As measured, LaAlO3 (Pm-3m) has a volume of 11.11 Å³/atom (diffraction). PBEsol predicts that monoclinic lanthanum aluminate [P21/m] has a mean atomic volume of 13.9 Å³/atom.